formula, space group, lab value, method, result
FeCoMgO4, "Imma, no. 74", -, HSE06, net magnetic moment 0.14 μB per atom
β-HgS, -, "HgS (F-43m): optical gap 0.54 eV (film, absorption edge from transmission and reflection)", HSE06, calculated least direct gap 0.39 eV
CrBO3, "Pnma, no. 62", -, "a learned potential, which relaxed it where DFT didn't", "volume, as a learned potential alone relaxes it 8.82 Å³ per atom; formation energy, as a learned potential alone relaxes it -2.491 eV per atom; energy above rivals, as a learned potential alone relaxes it 53 meV per atom"
W3Se2Br12, "P-1, no. 2", -, r2SCAN+rVV10, density 5.79 g/cm³; energy above competing phases 90 meV/atom; cohesive energy 3.32 eV/atom